r2SCAN meta-GGA predicts that CsGeSi4B (Ama2) has a bulk modulus of 76 GPa. r2SCAN meta-GGA gives AuInCl4 (C2/c) a density of 4.31 g/cm³, an energy above competing phases of 26 meV/atom and a cohesive energy of 2.85 eV/atom. r²SCAN+rVV10 gives Pt3Au (R-3m) a magnetic moment of 0.00 μB per atom. DFT (PBE) predicts that SrAlSi (P-6m2) has a density of 3.17 g/cm³, an energy above competing phases of -35 meV/atom, a cohesive energy of 3.60 eV/atom and a states at Fermi level of 0.43 per eV per atom. r2SCAN meta-GGA predicts that Na2Fe3O6 (P-1) has a density of 4.06 g/cm³, an energy above competing phases of 49 meV/atom and a cohesive energy of 4.67 eV/atom. r2SCAN meta-GGA gives K2PH2 (Cm) a volume of 23.0 Å³ per atom. r2SCAN meta-GGA predicts that KAuTe2 (Pmmm) has a formation energy of -0.56 eV per atom. r2SCAN meta-GGA predicts that dimolybdenum nitride (Mo2N) (P-31m) has a volume of 12.2 Å³ per atom. In the lab, Mo2N (I41/amd) shows a volume of 11.76 Å³/atom (diffraction). DD-r²SCANH predicts that NaH2BS3O12 (C2) has a calculated band gap of 11.65 eV. DFT (PBE) predicts that CsCrF3 (I4/mcm) has a formation energy of -2.48 eV per atom. r²SCAN+rVV10 gives thallium bismuth telluride (TlBiTe2) (C2/m) a formation energy of -0.30 eV per atom. r2SCAN meta-GGA predicts that TlCu4S3 (P4/mmm) has a formation energy of -0.30 eV per atom. r²SCANh predicts that zinc thioaluminate (ZnAl2S4) (R-3m) has a calculated band gap of 2.52 eV. Measurements on ZnAl2S4 (spinel, Fd-3m) find a band gap of 3.42 eV. HSE06 hybrid DFT gives Cu2PtSe6 (Pnnm) a calculated least direct gap of 0.35 eV. r²SCAN+rVV10 predicts that B3O4F (Pc) has a density of 2.30 g/cm³, an energy above competing phases of 52 meV/atom and a cohesive energy of 6.50 eV/atom. HSE06 hybrid DFT predicts that magnesium indium telluride (MgIn2Te4) (I-42m) has a calculated band gap of 1.40 eV. r2SCAN meta-GGA predicts that EuBe2P2 (P-3m1) has a shear modulus of 60 GPa and a Young's modulus of 145 GPa. rev-vdW-DF2 predicts that IrPSe (Pca21) has a formation energy of -0.66 eV per atom. DFT (PBE) predicts that alpha-ruthenium tetraphosphide (P21/c) has a formation energy of -0.46 eV per atom. B3LYP gives ZnTaO3F (Pc) a magnetic moment of 0.00 μB per atom. r2SCAN meta-GGA predicts that MoRuB4 (Pmmn) has a magnetic moment of 0.00 μB per atom. r2SCAN meta-GGA predicts that MnAs8Te (P21/m) has a density of 5.08 g/cm³ and a cohesive energy of 2.94 eV/atom. r²SCAN+rVV10 predicts that Li2AgBi (F-43m) has a magnetic moment of 0.00 μB per atom. r²SCAN+rVV10 predicts that H3PO2 (Cmc21) has a formation energy of -1.00 eV per atom. As measured, H3PO2 (phase not stated) has a formation enthalpy of -144 kcal/mol.